GdBi2O4I (P4/mmm) by r2SCAN -> pressure derivative of the band gap 101 meV/GPa, computed ∂Eg/∂(ln V) -6.53 eV, normalized volume derivative of the magnetic moment, (V/M)(dM/dV) 0.01, bulk modulus 64.7 GPa
As3SeSn4 (Cmmm, #65) by r²SCAN+rVV10 -> ε′(633 nm) 0.30, imaginary part of the dielectric constant at a wavelength of 633 nm 47
F2Na5O4V (Amm2, #38) by r2SCAN -> electron band mass 5.20 m0
As2O9Te2 (Cc, #9) by r²SCAN shifted to the HSE06 gap -> RI (long-wavelength limit) 1.98, optical dielectric constant 3.90, real part of the complex refractive index at 589 nm 2.03, long-wavelength refractive-index anisotropy 0.100, Δn(589 nm) 0.115, νd 27
orthorhombic LaYO3 (Pnma) by r²SCAN shifted to the HSE06 gap -> RI (long-wavelength limit) 1.97, optical dielectric constant 3.87, real part of the complex refractive index at 589 nm 2.00, long-wavelength refractive-index anisotropy 0.050, Δn(589 nm) 0.053, νd 44
CrFO (P2_1/m, #11) by r²SCAN+U -> electron mass parallel to the b-axis 5.3 m0
Pd2SnY2 (Immm, #71) by r2SCAN -> average Bader charge of Y 1.68 e, average Bader charge of Pd -1.29 e, average Bader charge of Sn -0.78 e
C4H3N2O3PZn (P2_1/c, #14) by r²SCAN+rVV10 -> mean atomic volume 10.5 Å^3/atom; vs measured: volume 11.05 Å³/atom (293 K, diffraction)